Calculated properties

| formula | symmetry | case | lab value | theory | computed band gap [eV] |
|---|---|---|---|---|---|
| EuNiGe3 | I4mm | on the lattice of EuPtGe3 | unstrained EuNiGe3 (I4mm): band gap = 0 eV (metallic, no gap) | DFT (PBEsol) | 0.0 |
| tetragonal Pb2 Sb4 Si1 Sn1 | No. 82 | - | - | HSE12 | 0.0 |
| orthorhombic As2 Cr1 Mo1 | No. 26 | pressurized to 12 GPa | - | hybrid DFT (HSE06) | 0.0 |
| tetragonal In1 Pt3 | No. 139 | uniaxial [110] strain of +2.4% | unstrained In1 Pt3 (Cu3Au type, Pm-3m): band gap = 0 eV (a metal, no gap) | hybrid DFT (HSE06) | 0.0 |
| orthorhombic Cr1 Hf1 N4 V2 | No. 65 | at the lattice parameters of TiV2CrN4 | - | MS-B86bl | 0.0 |
| hexagonal As1 C2 V4 Zn1 | No. 187 | uniaxial [11-20] strain of +0.75% | - | hybrid DFT (HSE06) | 0.0 |
| Hf5MoIr4 | P4/mmm | - | - | hybrid DFT (HSE06) | 0.0 |
| hexagonal titanium monosulfide | No. 187 | pressurized to 4 GPa | - | hybrid DFT (HSE06) | 0.0 |
| Mn2As2O7 | C2/m | spins ferromagnetic | - | LDA+U | 1.3 |
| Sc2InGa2N5 | P1 | - | - | DFT (PBEsol) | 2.0 |
| Y3LuTe2SeS | Pm | - | - | hybrid DFT (HSE06) | 0.0 |
| triclinic C16H10ZnN4O2 | No. 2 | pressurized to 3 GPa | - | vdW-DF3-opt2 | 2.2 |